Formula; Space group; System; Theory; Remark; Highest spin moment of any atom [μB]; lab value
orthorhombic CoMgO2; Pmn2_1, No. 31; -; PBE+U; not the ground state; 2.721; -
rhombohedral BrINi; R3m, No. 160; -; DFT-LDA; -; 1.192; -
monoclinic HfO8TiVZr; Pm, No. 6; -; GGA-PBE; -; 1.026; -
gaspéite (nickel(II) carbonate); -; -; GGA-PBE; not the ground state; 1.618; ordered moment = 1.9 μB (for Ni, at 4.5 K, by neutron diffraction, on a powder)
rhombohedral Al3CrO6; R3, No. 146; -; PBE+U; -; 2.844; -
monoclinic F4MnNa; P2_1/c, No. 14; -; GGA-PBE; -; 3.643; ordered moment = 3.52 μB (for Mn, 4 K, neutron powder diffraction)
monoclinic BiBr2P2V; Pm, No. 6; -; DFT-LDA; -; 0.000; -
corundum vanadium trioxide(0001); R-3c, No. 167; 9.5 Å slab; GGA-PBEsol; doubtful; 1.713; -